* hexagonal germanium carbide (GeC) (P-6m2): DFT-HSE06 calculated Eg 0.00 eV
* AgIr7 (P4/mmm), -1% biaxial strain in the (110) plane: DFT-PBEsol calculated Eg 0.00 eV
* monoclinic LiPS (P2_1/m): r2SCAN+rVV10 calculated Eg 0.00 eV
* monoclinic Cu5Sn (P2/m): DFT-r2SCAN calculated Eg 0.00 eV [measured: Cu5Sn (phase not stated): band gap = 0 eV (metallic, no gap)]
* tetragonal ZnLi3 (I4/mmm): HSE12 calculated Eg 0.00 eV
* orthorhombic Ge2As2O (Cmc2_1): optB86b-vdW calculated Eg 0.43 eV
* cubic TiNb6In (Pm-3): DFT-HSE06 calculated Eg 0.00 eV
* SnGeO2 (P4mm): DFT-HSE06 calculated Eg 1.04 eV
* delafossite silver aluminate (R-3m): DD-RSH-CAM calculated Eg 3.62 eV [measured: band gap = 3.2 eV (3-layer polytype, powder, diffuse reflectance)]
* rhombohedral ZrOHI (R-3m): r2SCAN+D3(BJ)-ATM calculated Eg 2.39 eV
* Sr2Rh3Sn (R-3m): DFT-HSE06 calculated Eg 0.00 eV
* orthorhombic CaMgSeS (Amm2), -2.4% [010] uniaxial strain: DFT-HSE06 calculated Eg 3.61 eV
* orthorhombic ordered W0.75Mo0.25 (Cmmm): HISS calculated Eg 0.00 eV
* CdZn3S3Se (R3m): DFT-r2SCAN calculated Eg 1.76 eV
* SrMg2S3 (P-3m1), on the lattice of CaMg2S3: optB88-vdW calculated Eg 2.47 eV
* orthorhombic gallium niobate (GaNbO4) (P2_12_12), at the lattice parameters of AlNbO4: MS1 calculated Eg 2.57 eV
* trigonal ordered Hf1.5Zr0.5Al (P-3m1), at the lattice parameters of Hf3NbAl2: DFT-HSE06 calculated Eg 0.00 eV
* Na3TeF (Pm-3m), +2.4% uniaxial strain along [111]: DFT-HSE06 calculated Eg 3.12 eV
* monoclinic RbK2InCl4 (P2/m), ε_biax = +0.75% in the (001) plane: HISS calculated Eg 4.59 eV
* rhombohedral ordered In0.5Al0.5P0.5Sb0.5 (R3m), at the lattice parameters of GaAlPSb: DFT-HSE06 calculated Eg 0.28 eV
* tetragonal RbKZnO2 (I4mm): GW (G₀W₀@HSE06) calculated Eg 4.56 eV
* triclinic ScNiF6 (P-1), at the lattice parameters of ScPtF6: DFT-HSE06 calculated Eg 3.14 eV
* HfTiLi2 (P4mm): HSE12s calculated Eg 0.00 eV
* orthorhombic YZn2 (Imma): DFT-HSE06 calculated Eg 0.00 eV
* trigonal ordered CsLaS0.5Se1.5 (P3m1): DD-r2SCANH calculated Eg 3.71 eV
* monoclinic ordered In0.5Al0.5P0.25Sb0.25As0.5 (Pm): DFT (LDA) calculated Eg 0.42 eV
* triclinic HgAsAlSeTe3 (P1): DFT-PBEsol calculated Eg 0.50 eV
* hexagonal zirconium disulfide (ZrS2) (P6_3mc), +2.4% [0001] uniaxial strain: DD-r2SCANH (remark: doubtful: the step to a band edge, which was taken from another method's bands, may not hold here) calculated Eg 2.04 eV [measured: unstrained ZrS2 (phase not stated): band gap = 1.68 eV (single crystal, 298 K, indirect, E perpendicular to c, optical transmission)]
* rhombohedral zinc silicon nitride (ZnSiN2) (R-3m): DFT-PBEsol calculated Eg 2.26 eV
* NiAs-type magnesium selenide: HLE17 calculated Eg 3.11 eV [measured: MgSe (zincblende, F-43m): band gap = 4.0 eV]
* rhombohedral ordered Mg0.6Zn0.4O (R-3m), under an applied pressure of 2 GPa: WC calculated Eg 2.94 eV
* magnesium aluminate spinel, -1.2% [111] uniaxial strain: DFT-PBEsol calculated Eg 5.20 eV